First-principles data

CaPbP2O8 (C2/c) by MACE-MPA-0+D3(BJ) (machine-learned potential) -> G_H 40.10 GPa, modulus of elasticity (Hill average) 99.38 GPa, Voigt-Reuss-Hill Poisson ratio ν_VRH 0.239, speed of sound (longitudinal, polycrystalline) 5.100 km/s, shear sound speed (polycrystalline) 2.986 km/s, elastic Debye temperature θ_D 414.5 K
C22H12N2O2S (P-1, No. 2), at p = 2 GPa by r²SCAN+D3(BJ) (remark: doubtful) -> effective mass of electrons 4.00 mₑ
SiH2ClI (Pna21) by HSE06+D3 -> calculated electronic band gap 5.3 eV
paramontroseite O2V (Pnma, No. 62), +1% [001] uniaxial strain by PET-OMat-S (machine-learned potential) (remark: doubtful: it relaxed to a cell whose proportions differ from the given one's by over 8%) -> volume per atom 11 A^3/atom; vs experiment: unstrained O2V (Pnma): volume 11.21 Å³/atom (diffraction)
CrN4NbTi2 (Cm, No. 8), two-up, one-down spin sequence by DFT-PBEsol -> volume per atom 9 A^3/atom
Al5Co2Ta (I4/mmm, No. 139) by MS-PBEl -> volume per atom 14 A^3/atom
Au5FePtRh (Pmm2, No. 25) by DFT-PBEsol -> electronic density of states near the Fermi level (within about 0.2 eV) 0.652 states/eV per atom, DOS spin polarization near E_F -39.89 %, G_H 40.06 GPa, modulus of elasticity (Hill average) 112.4 GPa, largest local spin magnetic moment μ_spin 3.218 μ_B, Voigt-Reuss-Hill Poisson ratio ν_VRH 0.403
HfMn4Ti6Zr (I4/mmm, No. 139), at p = 15 GPa by DFT-PBEsol -> volume per atom 14 A^3/atom
Fe2NiSn3 (Cmmm, No. 65) by BEEF-vdW -> magnetic moment 0.5 μB per atom
Ga6InP4Sb3 (Cm, No. 8), +1.5% [010] uniaxial strain by WC -> strain energy 1.482 meV per atom, σ (uniaxial, tension positive) 1.386 GPa
Gd3OTi (P-4m2, No. 115), in the Gd3ZrO lattice by PBEsol+DMFT (remark: 4f levels left out) -> calculated electronic band gap 0.0 eV
Ga2HfZn (P4/mmm, No. 123) by MACE-MPA-0 (machine-learned potential) -> elastic stiffness constant C44 76.98 GPa, Voigt-Reuss-Hill Poisson ratio ν_VRH 0.279, speed of sound (longitudinal, polycrystalline) 4.759 km/s, shear sound speed (polycrystalline) 2.635 km/s, elastic Debye temperature θ_D 343.0 K
Al2O6SnZn (R3, No. 146), R3-type order, 77% pairs of dissimilar atoms by SevenNet-l3i5 (machine-learned potential) -> elastic stiffness constant C44 63.94 GPa, maximum zone-centre vibrational frequency of the computational cell 710.9 cm-1, total energy with respect to the R3 configuration with 100% unlike-atom pairs 1.694 meV per atom, Voigt-Reuss-Hill Poisson ratio ν_VRH 0.309, speed of sound (longitudinal, polycrystalline) 7.340 km/s, shear sound speed (polycrystalline) 3.859 km/s
GeLiLuPt (F-43m, No. 216), in the LiLuNiGe lattice by MACE-MPA-0 (machine-learned potential) -> speed of sound (longitudinal, polycrystalline) 5.006 km/s, shear sound speed (polycrystalline) 2.471 km/s, elastic Debye temperature θ_D 334.7 K
In5AlAs4Sb2 (Pmm2), +3.6% shear strain between [010] and [100] by TM -> strain energy 1.862 meV per atom, shear stress 0.571 GPa
CoMg3O4 (Cmmm, No. 65) by DFT-PBEsol -> volume per atom 9 A^3/atom